Simulation summary

PBEsol run on bcc Co finished: near-Fermi-level density of states (DOS, window half-width ≈ 0.2 eV) = 1.488 states/eV per atom, average Fermi velocity = 3.150 10⁵ m/s, spin polarization around the Fermi energy = -80.71 %, largest on-site spin moment = 1.700 μB; vs observed: Co (Im-3m): ordered moment = 1.7 μB (film, for Co)
PBEsol run on SrRuN2 (P4/nmm, No. 129) (remark: doubtful: it includes the strain energy of another functional's geometry) finished: E_f = -0.21 eV per atom
r2SCAN run on Sn3GeO8 (Immm, No. 71), ε_biax = +1% in the (100) plane finished: conduction-band effective mass = 0.22 m₀
PBE+U run on CaNiV3O10 (P-1, No. 2) finished: E_f = -2.21 eV per atom
rev-vdW-DF2 run on GeSc2SeTe3 (R3m, No. 160) finished: cell volume per atom = 26.9 Å3/atom
PBEsol run on HfZrTiN3 (Imm2, No. 44), -0.75% uniaxial deformation along [100] finished: near-Fermi-level density of states (DOS, window half-width ≈ 0.2 eV) = 0.373 states/eV per atom, energy relative to the unstrained structure = 0.797 meV per atom, σ (uniaxial, tension positive) = -2.932 GPa
PBE run on La2SnN2S2 (P-6m2, No. 187), under 2 GPa finished: calculated band gap E_g = 0.00 eV
MACE-MPA-0 (machine-learned potential) run on La2BiNiO6 (P4/mmm, No. 123) finished: cell volume per atom = 14.6 Å3/atom